According to r2SCAN+rVV10, alpha-PbBiVO5 has a theoretical widest gap near the Fermi level of 3.026 eV and a theoretical gap between filled and empty levels of 3.026 eV.
According to r²SCAN, Cl substituting for O (2-fold site) in K3YV2O8 (P-3m1) (4.17% Cl) has a theoretical widest gap near the Fermi level of 2.675 eV and a theoretical gap between filled and empty levels of 0.969 eV.
At the HSE06 level, Ruddlesden–Popper Sr4Ti3O10 shows a theoretical widest gap near the Fermi level of 3.326 eV and a theoretical gap between filled and empty levels of 3.326 eV. Measurements on Sr4Ti3O10 (I4/mmm) find a band gap of 3.39 eV (film, 49.3 nm, in the basal plane, ellipsometry and reflectivity).
According to rVV10, N incorporated on the C sublattice in rhombohedral Y2CI2 (R-3m) (1 in 7) has a theoretical widest gap near the Fermi level of 0.508 eV and a theoretical gap between filled and empty levels of 0.000 eV.
According to RS-DDH, a neutral vanadium vacancy in rhombohedral AgVF6 (R-3) (32-atom cell) has a theoretical widest gap near the Fermi level of 0.621 eV, a theoretical gap between filled and empty levels of 0.000 eV, a net spin moment of the cell of 1 μB and a largest spin moment on one atom of 0.149 μB.
According to N12, a neutral H interstitial in K2RuF2Cl4 (C2/m) (36-atom cell) (remark: doubtful) has a theoretical widest gap near the Fermi level of 0.951 eV.
At the LDA level, a neutral Se vacancy (next to 1 Mg and 3 Zn) in tetragonal MgZn4Se5 (I-4) (30-atom cell) shows a theoretical widest gap near the Fermi level of 1.601 eV and a theoretical gap between filled and empty levels of 1.601 eV.
According to PBEsol, a neutral H vacancy in monoclinic H2MnSeO5 (C2/c) (36-atom cell) (remark: not the ground state) has a theoretical widest gap near the Fermi level of 0.433 eV and a theoretical gap between filled and empty levels of 0.036 eV.
At the HSE06 level, C incorporated on the Si sublattice (site 2 of 3) in trigonal TiSi3O8 (P3) (1 in 9) shows a theoretical widest gap near the Fermi level of 6.047 eV and a theoretical gap between filled and empty levels of 6.047 eV.
At the mTASK level, Na incorporated on the Rb sublattice in trigonal Rb2HfF6 (P-3m1) (1 in 6) shows a theoretical widest gap near the Fermi level of 10.10 eV and a theoretical gap between filled and empty levels of 10.10 eV.
According to GW (G0W0@r2SCAN), Pb substituting for Ge in K3GeSe3 (C2/m) (1 in 4) has a theoretical widest gap near the Fermi level of 2.663 eV and a theoretical gap between filled and empty levels of 2.663 eV.
At the HSE06 level, tetragonal Cs2MgSnTe4 (I-42m) shows a theoretical widest gap near the Fermi level of 2.025 eV and a theoretical gap between filled and empty levels of 2.025 eV.
According to GW (G0W0@r2SCAN), As incorporated on the Se sublattice (next to 2 Mg and 2 Zn) in monoclinic Mg3Zn3S4Se2 (Cm) (1 in 6) (remark: doubtful) has a theoretical widest gap near the Fermi level of 1.624 eV.
According to HSE06, a neutral Si-on-Ge antisite (site 3 of 6) in rhombohedral Ge3Si (R3m) (72-atom cell) has a theoretical widest gap near the Fermi level of 1.144 eV and a theoretical gap between filled and empty levels of 1.144 eV.
At the sX-LDA level, triclinic Zn5SSe3Te (P1) shows a theoretical widest gap near the Fermi level of 1.738 eV and a theoretical gap between filled and empty levels of 1.738 eV.
At the HSE06 level, rhombohedral In4Ga2AlP7 (R3m) shows a theoretical widest gap near the Fermi level of 1.578 eV and a theoretical gap between filled and empty levels of 1.578 eV.
At the DD-PBE0 level, tetragonal Cs5AgO2Te (P4/mmm) shows a theoretical widest gap near the Fermi level of 3.255 eV and a theoretical gap between filled and empty levels of 3.255 eV.
According to TM, LuH2O2Cl (P21/m) has a theoretical widest gap near the Fermi level of 4.773 eV and a theoretical gap between filled and empty levels of 4.773 eV.
According to r2SCAN+D3(BJ), triclinic TaNb3O10 (P1) has a theoretical widest gap near the Fermi level of 2.697 eV and a theoretical gap between filled and empty levels of 2.697 eV.
At the HSE06 level, monoclinic W3MoSe3Te5 (Cm) shows a theoretical widest gap near the Fermi level of 1.198 eV and a theoretical gap between filled and empty levels of 1.198 eV.
According to PBEsol, P substituting for Te (site 1 of 2) in BaIn2Te4 (Cccm) (1 in 16) (remark: doubtful) has a theoretical widest gap near the Fermi level of 0.641 eV.
At the HISS level, Ga incorporated on the Al sublattice in tetragonal AgZn2AlS4 (I-42m) (1 in 4) shows a theoretical widest gap near the Fermi level of 3.530 eV and a theoretical gap between filled and empty levels of 3.530 eV.
According to HSE06, Mg incorporated on the Li sublattice in tetragonal Li2LaAlO4 (I-42m) (1 in 8) has a theoretical widest gap near the Fermi level of 5.830 eV and a theoretical gap between filled and empty levels of 0.000 eV.
According to r2SCANh, monoclinic V8O19Br (Cm) has a theoretical widest gap near the Fermi level of 1.775 eV, a theoretical gap between filled and empty levels of 0.618 eV and a largest spin moment on one atom of 0.524 μB.